Simulation summary

Crystal; Space group; Case; Method; Remark; Highest optical phonon frequency at Γ [1/cm]; experimental value
Nb-Ru-Rh-Pt compound NbRuRhPt; No. 47; -; PET-OMat-S (machine-learned potential); without LO-TO splitting; 196; -
EuScZn4; Pmmm; -; HSE06; without LO-TO splitting; 208; -
TiV2SiC4; No. 156; -; r²SCAN; "doubtful; without LO-TO splitting"; 719; -
Sc2SiGeSe6; R3; -4.5% biaxial strain in the (0001) plane, other dimensions held; rVV10; without LO-TO splitting; 441; -
MgHgSeTe; P3m1; -; r²SCAN; without LO-TO splitting; 285; -
calcium indium tin oxide CaIn2SnO6; No. 146; -; r²SCAN; without LO-TO splitting; 617; -
Ti4Ni4In2BiSb; No. 82; -0.5% equibiaxial strain in (001); r²SCAN; without LO-TO splitting; 266; -
lithium rhodium telluride LiRhTe2; No. 166; -; HSE06; without LO-TO splitting; 210; -
ZnAs (zinc monoarsenide); No. 61; ε_[010] = -1.6%, uniaxial; PBEsol; without LO-TO splitting; 254; -
Cu-Pd-Zn-Ga compound CuPdZnGa; No. 216; -; PBEsol; without LO-TO splitting; 186; -
magnesium lanthanum zinc phosphide Mg2LaZnP3; No. 194; -; PBEsol; without LO-TO splitting; 416; -
CaY2SnO6; R3; +4.5% biaxial strain in the (10-10) plane, other dimensions held; PBEsol; without LO-TO splitting; 532; -
Y-Zn compound YZn; No. 63; lattice parameters set to YAl values; PET-OMat-S (machine-learned potential); without LO-TO splitting; 166; -
stannite-type copper zinc tin sulfide; -; +2.25% axial strain along [100] at fixed cross-section; N12; without LO-TO splitting; 339; unstrained Cu2ZnSnS4 (I-4): highest zone-centre phonon = 352 cm⁻¹ (single crystal, polarised Raman scattering)
CuCd2InSe4; Cm; +2% biaxial strain in the (010) plane; r²SCAN; without LO-TO splitting; 200; -
Hf2TiSiC4; No. 156; -; MACE-MPA-0+D3(BJ) (machine-learned potential); "doubtful: it relaxed to a cell whose proportions differ from the given one's by over 8%; without LO-TO splitting"; 684; -